When HfVSe3Te in Pm (spins alternating (001) planes) is calculated with rev-vdW-DF2, the computed band gap Eg is 0.00 eV.
We ran DFT-PBEsol on BaGa6 in Cmcm, #63 and found that its ΔEf is -0.30 eV per atom.
We ran PBEsol0 on Cd2Al3GaTe8 in C2, #5 (on the lattice of Mg2Al3GaTe8) and found that its computed band gap Eg is 3.00 eV.
We ran DFT-PBEsol on LiTaO3 in Pnma, #62 (at 3 GPa) and found that its atomic volume is 9.6 Å^3/atom. Measurements on LiTaO3 (R3c) at ambient pressure find a volume of 10.57 Å³/atom (293 K, diffraction).
When C5H12N2S in P2_1/c, #14 (at 0.5 GPa) is calculated with r2SCAN+D3(BJ) (remark: doubtful), the effective mass of electrons is 3.19 m_e.
When Pd2B in I4/mcm, #140 (on the lattice of Co2B) is calculated with PET-OMat-S (machine-learned potential), the polycrystalline shear modulus in the Voigt-Reuss-Hill approximation is 184.1 GPa, the polycrystalline Young's modulus (Hill) is 516.6 GPa, the elastic stiffness constant C11 is 1117 GPa, the elastic stiffness constant C12 is 840.9 GPa, the elastic stiffness constant C13 is 729.7 GPa and the elastic stiffness constant C33 is 1155 GPa.
We ran HLE17 on PbIn2SnO6 in R-3, #148 and found that its computed band gap Eg is 2.43 eV.
When ScCoBC in Pm (Pm order with 100% unlike pairs) is calculated with DFT (r2SCAN), the electronic DOS in a window of about ±0.4 eV centered on the Fermi energy is 0.573 states/eV per atom and the energy difference ΔE with respect to the Pmm2 ordered configuration is -47.67 meV per atom.
When RaCrS2 in P4/nmm, #129 (no spin) is calculated with DFT (r2SCAN), the a is 4.517 angstrom, the unit cell dimension c is 9.168 angstrom, the theoretical density is 6.074 g/cm3 and the ⟨dNN⟩ is 2.537 angstrom.
We ran rev-vdW-DF2 on WSe2 in P-6m2, #187 (-1.5% biaxial strain in the (0001) plane) and found that its atomic volume is 20.7 Å^3/atom. As measured, unstrained WSe2 (P63/mmc) has a volume of 20.26 Å³/atom (diffraction).
We ran DFT-PBEsol on Ni9AuSn2 in P4/mmm and found that its atomic volume is 12.3 Å^3/atom.
We ran DFT (r2SCAN) on Ca2LaNbO6 in P21/c (-0.5% uniaxial strain along [001]) and found that its atomic volume is 13.9 Å^3/atom.
When ScHf2Fe9 in R-3m is calculated with DFT-PBEsol, the electronic DOS in a window of about ±0.4 eV centered on the Fermi energy is 1.054 states/eV per atom, the spin polarization near the Fermi level is -6.88 % and the largest on-site spin moment is 1.795 μB.
We ran DFT (r2SCAN) on Nb4W in I4/m, #87 and found that its atomic volume is 17.5 Å^3/atom.
When KNbO3 in Amm2, #38 is calculated with mBJ (remark: doubtful: a reported test of magnetic order or of stability may not show what is said of it), the computed direct gap Eg,dir is 3.882 eV.
We ran DFT-PBEsol on BaPbCl4 in P4/mmm, #123 and found that its incompressibility is 38 GPa.
When Mg2Mn2S3Te in Cm, #8 (spins 120° spiral) is calculated with LDA+U, the net spin moment is 0.00 Bohr magnetons per atom.
We ran DFT-PBEsol on Re13Fe3 in Amm2, #38 (remark: doubtful) and found that its net spin moment is 0.18 Bohr magnetons per atom.
When IrAg2Cu2Al5 in Cm, #8 is calculated with hybrid DFT (HSE06), the electronic DOS in a window of about ±0.2 eV centered on the Fermi energy is 0.219 states/eV per atom.
When CoNiCu4Al4 in Cm (+0.5% uniaxial strain along [001]) is calculated with DFT (r2SCAN), the distance from Co to its farthest first-shell neighbor is 2.730 angstrom and the average transverse strain is -0.142 %.
When Li2TeCl6 in P-31m (P-31m order with 33% unlike pairs) is calculated with DFT (LDA), the energy per atom referenced to the P-31m-ordered phase with 67% unlike pairs is 324.4 meV per atom.
When InAl3STe5 in Cm (at 1.5 GPa) is calculated with DD-r2SCANH, the computed band gap Eg is 1.39 eV.
We ran mBEEF on ScIr2Al in Fm-3m, #225 (on the lattice of ScIr2Cd) and found that its computed band gap Eg is 0.00 eV.
We ran DFT (r2SCAN) on Nb3CrC3 in R3m, #160 (+0.75% biaxial strain in the (0001) plane) and found that its (0001) out-of-plane strain is -0.456 %.
We ran rVV10 on C6H4Br2O2Te in Pc, #7 and found that its ΔEf is -0.13 eV per atom.
We ran vdW-DF3-opt1 on LaCuAuGa2 in I-4m2, #119 and found that its electronic DOS in a window of about ±0.2 eV centered on the Fermi energy is 0.573 states/eV per atom.
We ran DFT (LDA) on TiVGe in I4/mmm, #139 and found that its ΔEf is -0.63 eV per atom.
We ran DFT (r2SCAN) on Ca2Cu2BiSb in P-4m2, #115 and found that its a is 4.645 angstrom, its unit cell dimension c is 13.14 angstrom, its theoretical density is 6.302 g/cm3 and its ⟨dNN⟩ is 2.831 angstrom.
When PuPt2Si2 in P4/nmm, #129 (+1.5% biaxial strain in the (001) plane) is calculated with PET-OMat-S (machine-learned potential) (remark: not the ground state), the atomic volume is 17.8 Å^3/atom.
We ran rVV10 on SnF4 in C2/c, #15 (at 4 GPa) (remark: doubtful) and found that its hole effective mass (harmonic mean over directions) is 2.592 m_e.
When C2N2S3 in Pnma is calculated with evGW@r2SCAN, the computed band gap Eg is 5.45 eV.
We ran AM05 on RuPdSb in F-43m and found that its electronic DOS in a window of about ±0.2 eV centered on the Fermi energy is 0.549 states/eV per atom and its ⟨vF⟩ is 5.440 10⁵ m/s.